crystal  symmetry  system  method  remark  V/N [Å³ per atom]  measured
CO2  P42/mnm  at 2 GPa  rVV10  -  12  CO2 (Pa-3) at ambient pressure: volume 14.82 Å³/atom (150 K, diffraction)
monoclinic TlSeS  P2₁/c  pressure: 6 GPa  rev-vdW-DF2  -  23  -
rhombohedral Al₂PAs  R3m  -  r²SCAN  -  22  -
hexagonal BP  P6₃/mmc  -  GFN1-xTB (tight binding)  -  17  BP (F-43m): volume 11.68 Å³/atom (diffraction)
trigonal In₅Ga₃Se₇S  P3m1  biaxially strained by +0.8% in the (0001) plane  r²SCAN+D3(BJ)  -  28  -
tetragonal CrFePt₆  P4/mmm  biaxially strained by +0.8% in the (110) plane  MACE-MPA-0 (machine-learned potential)  -  15  -
cubic HfNbF₆  Fm3̄m  -  r²SCAN  doubtful: a missing or small moment may come from starting with too little spin, or none  18  -
orthorhombic Tl₂PdF₃Br  Amm2  -  vdW-DF-cx  -  22  -
orthorhombic MgGa₂Te₄  Ama2  -  GGA-PBEsol  -  32  -
PbSnSeTe  Pmm2  -1.2% biaxial strain in the (001) plane  GGA-PBEsol  -  29  -
rhombohedral CuSbF₆  R3̄  -  GGA-PBEsol  -  16  -
HgI  I4/mmm  -1% biaxial strain in the (001) plane  r²SCAN+D3(BJ)  -  35  unstrained HgI (I4/mmm): volume 34.92 Å³/atom (150 K, diffraction)
trigonal ZrMoSi₂C₄  P3m1  -  HSE  -  12  -
triclinic BiSb₃P₄S₄  P1  -  vdW-DF2  -  31  -
monoclinic Nb₃VSe₁₀  Pm  -  BEEF-vdW  -  28  -
monoclinic LuS₂  P2₁/c  -  r²SCANh  -  19  -
orthorhombic Pb₂ZrSnO₆  Pmm2  -  HSE  -  14  -
triclinic Li₄SnSiS₆  P1  -  HSE  -  21  -
tetragonal Sc₂Pt₈As  P4/mmm  -  SevenNet-l3i5 (machine-learned potential)  -  16  -
cubic Pt₇Al  Fm3̄m  pressure: 6 GPa  LDA  -  14  -
tetragonal Ta₂Si  I4/mmm  -  PET-OMat-S (machine-learned potential)  -  17  -
tetragonal BaMgNi₅P₂  P4/mmm  -0.5% uniaxial deformation along [110]  GGA-PBEsol  -  15  -
tetragonal NaAg₂GeSi  I4mm  -  PET-OMat-S (machine-learned potential)  -  20  -
hexagonal TiPdNiAl  P6̄m2  biaxially strained by +1% in the (101̄0) plane  PET-OMat-S (machine-learned potential)  -  15  -